PtTiSi2 (space group No. 31) / MACE-MPA-0 (machine-learned potential) / bulk modulus K 147 GPa
zinc-blende GaP (space group No. 216), P-site Te, 1 in every 16 substituted / DFT-PBE (remark: doubtful: it includes the strain energy of another functional's geometry) / energy of substitution 1.54 eV
NaLiAl2Se4 (space group C2221), neutral F interstitial, 32-atom cell, from the pure elements / DFT-PBEsol / defect formation energy -2.66 eV
TiWRu2 (space group P4/mmm), (110) surface, 10.4 Å film / DFT-PBEsol / ⟨dNN⟩ 2.582 angstrom / slab thickness between the outermost nuclei 8.766 angstrom / minimum atomic pair distance r_min 2.523 angstrom
Pt3V(111) surface (space group No. 221), 4.5 Å thick film / SevenNet-l3i5 (machine-learned potential) / surface formation energy 1.29 J/m^2
WZrN2 (space group No. 187) / DFT-r2SCAN / electronic density of states near the Fermi level (within about 0.2 eV) 0.380 states/eV per atom / average Fermi velocity 6.167 10⁵ m/s
GaInSc2O6 (space group No. 146) / r2SCAN+rVV10 (remark: doubtful) / direction-averaged hole mass mh (harmonic mean) 2.022 m0
GaAl2NP2(11-20) surface (space group No. 156), 7.3 Å thick film / HSE03 / electron affinity (EA) 3.89 eV
TlNa, (001) film, ~8 Å thick, outermost Na replaced by Ag / DFT-PBEsol / work function Φ 3.85 eV
HgCd2S2Se(010) surface (space group No. 8), 4.1 Å thick film / DFT (LDA) / ionization energy 5.84 eV
SnZrSe4 (space group No. 164), Sn-site In, 1 in every 4 substituted / DFT-HSE06 (remark: doubtful) / total magnetization of the cell 1 μB
WP (space group No. 187), neutral missing P atom, 36-atom supercell / DFT-PBE / electronic density of states near the Fermi level (within about 0.4 eV) 0.481 states/eV per atom
zinc-blende Si0.5Ge0.5, Si-site Sb, 1 in every 16 substituted / DFT-PBEsol / energy of substitution 0.90 eV
ordered Ga0.2Al0.8As (space group No. 82), neutral missing As atom (next to 3 Al and 1 Ga), relative to the pure elements, supercell of 30 atoms / PET-MAD-S 1.6+D3(BJ) (machine-learned potential) / defect formation energy 4.13 eV
ordered Ge0.5Si2.5N4 (space group No. 6) / DFT-PBE / volume 10.9 A^3/atom
ZnRu2Ge(110) surface (space group No. 123), 6.3 Å thick film / DFT-r2SCAN / calculated electronic band gap 0.00 eV
Mg4PBr5(10-10) surface (space group No. 189), 20.4 Å thick film / DFT-PBE / surface formation energy 0.08 J/m^2
Ga2PAs (space group Pmc21) / HSE06@PBE / calculated electronic band gap 1.63 eV; vs experiment: Ga2PAs (alloy, F-43m): band gap 2.0 eV (300 K)
tetragonal chalcocite (Cu2S), (001) facet, 5.2 Å thick film / DFT-r2SCAN / electron affinity (EA) 3.28 eV; vs experiment: Cu2S (phase not stated): electron affinity 4.4 eV
ordered Zn0.5Cd0.5O (space group No. 123) / DFT-PBEsol / electronic density of states near the Fermi level (within about 0.4 eV) 0.042 states/eV per atom / energy of mixing ΔE_mix (reference states: CdO and ZnO, both in space group Fm-3m) 104.9 meV atom⁻¹
SnGeTe2Se2, sheet / WC (remark: doubtful: it includes the strain energy of another functional's geometry) / mixing enthalpy ΔH_mix with respect to SnGeSe4 and SnGeTe4 in the same 2D structure 31.16 meV atom⁻¹
Ag2F(10-10) surface (space group No. 164), 12.5 Å thick film / MS2 / work function Φ 4.88 eV
Mg6Te5Se (space group P31m) / DFT-PBEsol / E_form -0.88 eV atom⁻¹
AlBN2(11-20) surface (space group No. 160), 4.3 Å thick film / rev-vdW-DF2 / electron affinity (EA) 3.99 eV
K2PtC2 (space group P-3m1) / HSE06@PBE / calculated electronic band gap 1.71 eV
trigonal In2S3 (space group No. 164), sheet, 3-layer-thick film / PBE+D3 / electron affinity (EA) 6.03 eV
ReWS2Te2 (space group No. 6) / DFT-PBE / total magnetic moment per atom 0.00 μB/atom
B3 AlP(110) surface, 13.6 Å thick film / PBE0@PBE / calculated lowest direct band-gap energy E_dir 2.792 eV; vs experiment: bulk AlP (zincblende, F-43m): smallest direct gap 3.62 eV (298 K)
Si2CGe (space group No. 156) / DFT-PBE / a 3.531 angstrom / c lattice constant 5.964 angstrom
MnInO3 (space group No. 194), neutral missing Mn atom, 30-atom supercell / DFT-r2SCAN (remark: not the ground state) / electronic density of states near the Fermi level (within about 0.4 eV) 0.078 states/eV per atom / spin polarization near the Fermi level 99.98 % / total magnetization of the cell 17 μB / largest local spin magnetic moment μ_spin 3.062 μB
AlGaIn2O6 (space group No. 187), neutral Al-on-In antisite, relative to the pure elements, supercell of 30 atoms / DFT-PBE (remark: doubtful: it includes the strain energy of another functional's geometry) / defect formation energy -3.56 eV
SnHfZrSr3O9 (space group No. 38) / DFT-PBEsol / E_form -3.06 eV atom⁻¹